Computed values

With rVV10, we obtain for CH7F5N6O2S in P-1 (at 3 GPa) a cell volume per atom of 8.6 A^3/atom. When CH7F5N6O2S (P-1) at ambient pressure is measured, the volume is 10.11 Å³/atom (293 K, diffraction). Calculations on Cd2Sn3S3Se2 in R-3m with vdW-DF yield a calculated lowest direct band-gap energy E_dir of 0.428 eV. Calculations on cubic perovskite thallium manganese fluoride (under uniaxial strain of +2% in the [001] direction) with HSE06 yield a maximum atom-resolved spin moment of 4.620 μB. When unstrained TlMnF3 (cubic perovskite, Pm-3m) is measured, the ordered moment is 4.9 μB (for Mn, 4.2 K, neutron diffraction). Calculations on ZrOsCoGa in F-43m with PBEsol yield a bulk elastic modulus of 211 GPa.